| formula | space group | case | functional | result | measured |
|---|---|---|---|---|---|
| manganese(III) oxide | R$\bar{3}$c, No. 167 | spin-paired calculation | HSE03 | computed E$_g$ 0.00 eV | Mn2O3 (ζ, perovskite, P-1): band gap 0.45 eV (direct) |
| rutile ruthenium dioxide | - | - | DFT (PBEsol) | atomic volume 10.3 A^3/atom | volume 10.45 Å³/atom (diffraction) |
| silver selenide | Fm$\bar{3}$m, No. 225 | (001)-plane biaxial strain: -1.2% | DFT (r2SCAN) | energy difference ΔE with respect to the unstrained lattice 0.105 meV/atom; average in-plane stress (σ$_{xx}$ + σ$_{yy}$)/2 (tensile > 0) -0.080 GPa | - |
| Al$_4$P$_2$AsSb | Cm, No. 8 | -1.5% [010] uniaxial strain | DFT (PBE) | hole eff. mass (directional harmonic avg.) 0.256 m0; energy difference ΔE with respect to the unstrained lattice 1.807 meV/atom; stress along the uniaxial loading direction (positive for tension) -1.616 GPa | - |